Calculated properties

Within GGA-PBE, cubic trimanganese silicide in Pm-3n (without spin polarization) is found to have a computed E_gap of 0.0 eV. When Mn3Si (Fm-3m) is measured, the band gap is 0 eV (a metal, no gap).
tetragonal Rb2Ba(O2)2 in I-42d was studied in DD-r2SCANH with spin-orbit coupling, where its computed E_gap equals 6.0 eV.
trigonal SrCd2I6 in P-3m1 was studied in HSE06+D3, where its computed E_gap equals 3.2 eV.
Within HSE, monoclinic CsNaCd2I6 in C2 is found to have a computed E_gap of 3.7 eV.
monoclinic Ca2MgMoO6 in P2_1/c was studied in r2SCANh, where its computed E_gap equals 3.8 eV.
Within HSE, hexagonal Cs3AgO in P6_3/mmc is found to have a computed E_gap of 2.2 eV.
Within GGA-PBE, cubic NbNi4Sb in F-43m is found to have a computed E_gap of 0.0 eV.
Within r2SCAN+rVV10, hexagonal HfMo3Mn3 in P-6m2 is found to have a computed E_gap of 0.0 eV.
Within HSE, tetragonal Ag2BeF4 in P-42m is found to have a computed E_gap of 3.4 eV.
Within r2SCAN+U+rVV10, monoclinic BeWCl5 in C2/m is found to have a computed E_gap of 4.0 eV.
Within HSE, tetragonal TlAgTe in P4/nmm is found to have a computed E_gap of 0.9 eV.
Within HSE, rhombohedral Ba3Er4O9 in R3 (remark: 4f levels left out) is found to have a computed E_gap of 5.1 eV.
Within HSE, monoclinic BeP2O4F4 in Cc is found to have a computed E_gap of 8.3 eV.
orthorhombic TlAgSe in Pnma was studied in HSE, where its computed E_gap equals 1.2 eV.
Ra2MgCl6 in P21/c was studied in HSE, where its computed E_gap equals 6.5 eV.
Within HSEsol, tetragonal NaGaS2 in I-42d is found to have a computed E_gap of 3.8 eV.
Au2SbS2 in C2/m was studied in HSE, where its computed E_gap equals 1.2 eV.
monoclinic RbNi(SeH)Se in P2_1/m was studied in DD-r2SCANH with spin-orbit coupling, where its computed E_gap equals 2.5 eV.
Within r2SCAN+U, La2Mn2O5 in Cmcm is found to have a computed E_gap of 2.7 eV.
Within r2SCAN+rVV10, monoclinic Ca(OH)2·H2O in P2_1/m is found to have a computed E_gap of 5.1 eV.
monoclinic NaYZrS4 in P2/m was studied in HSE, where its computed E_gap equals 2.0 eV.
Ba2InTaO6 in P4/mmm was studied in r²SCAN, where its computed E_gap equals 1.0 eV.
hexagonal Ca2ZnGe3 in P6/mmm was studied in r²SCAN, where its computed E_gap equals 0.0 eV.
Within HSEsol, tetragonal ZnGaBS4 in I-4 is found to have a computed E_gap of 3.8 eV.
Within r2SCAN+U, orthorhombic BaGd2NiO5 in Immm is found to have a computed E_gap of 2.6 eV.
Within r²SCAN, monoclinic BaCoMnOSe2 in P2_1/m is found to have a computed E_gap of 1.2 eV.
Within HSE, tetragonal Sr2CrWO6 in I4/m is found to have a computed E_gap of 0.0 eV.
monoclinic MgAlO(PO4) in P2_1/c was studied in r²SCAN, where its computed E_gap equals 5.9 eV.
Within HSE, tetragonal InAl4As5 in I-4 is found to have a computed E_gap of 2.1 eV.
Within r²SCAN, trigonal MnNi4P in P3m1 is found to have a computed E_gap of 0.0 eV.
monoclinic BaCO3·H2O in P2_1/m was studied in HSE, where its computed E_gap equals 6.2 eV.
Within HSE, tetragonal Bi2CrO6 in I-42m is found to have a computed E_gap of 3.5 eV. As measured, Bi2CrO6 (phase not stated) has a band gap of 2.05 eV.